First-principles data

[r2SCAN+rVV10] Tl₃InF₄ (I4mm, #107): volume = 20 Å³/atom
[LAK] MgZn2Hg3S5Se (Cm) (remark: doubtful: it includes the strain energy of another functional's geometry): formation energy = -0.6 eV/atom
[DFT (LDA)] In₂AlGaSe₆ (P1, #1): calculated smallest direct gap = 0.894 eV
[hybrid DFT (HSE06)] BaSrBi₂O₂Se₃ (Cm, #8): formation energy = -1.6 eV/atom
[DFT-PBEsol] MnRuP₄ (P2/m, #10): formation energy = -0.6 eV/atom
[hybrid DFT (HSE06)] CaLuS₂ (P4/mmm, #123): density of states within about 0.2 eV of the Fermi level = 0.210 states/eV per atom, mean Fermi velocity = 10.65 10⁵ m/s
[DFT (r2SCAN)] PtBiTe (Pmn2₁, #31): density of states within about 0.2 eV of the Fermi level = 0.506 states/eV per atom
[optB86b-vdW] Ba₂SnS₃ (C2/c, #15): hole mass (harmonic mean over directions) = 0.871 m_e
[DFT-PBEsol] RuAgZnSn (F-43m, #216): formation energy = 0.1 eV/atom
[DFT (r2SCAN)] Hf₃ZrCN₃ (P3m1, #156): density of states within about 0.2 eV of the Fermi level = 0.237 states/eV per atom
[DFT-PBEsol] MoCuAl2 (P4/mmm): Drude plasma energy (in the basal plane) = 4.325 eV, Drude plasma energy (along c) = 5.649 eV, resistivity times mean free path, ρλ (mean over directions) = 11.28 10⁻¹⁶ Ω m², resistivity times mean free path, ρλ (in the basal plane) = 13.67 10⁻¹⁶ Ω m², resistivity times mean free path, ρλ (along c) = 8.360 10⁻¹⁶ Ω m², Poisson's ratio (Hill average) = 0.291
[hybrid DFT (HSE06)] ZrSiO₄ (I-4m2, #119): volume = 23 Å³/atom [measured: ZrSiO4 (I41/amd): volume = 10.99 Å³/atom (diffraction)]
[CHGNet 0.3.0 (machine-learned potential)] Ni4Au (R-3m), at 2 GPa: lowest optical phonon at the zone centre (negative if imaginary) = 18.28 cm⁻¹
[PET-OMAD-S (machine-learned potential)] KGaSe₂ (C2/c, #15) (remark: without LO-TO splitting): highest zone-center phonon = 275 cm-1
[r2SCAN-L] Ag₂PbSe₂O₈ (R-3m, #166) (remark: doubtful): hole mass (harmonic mean over directions) = 3.735 m_e
[PET-MAD-S 1.6 (machine-learned potential)] SrBi₂O₆ (P-31m, #162), +1.5% biaxial strain in the (10-10) plane (remark: without LO-TO splitting): highest zone-center phonon = 567 cm-1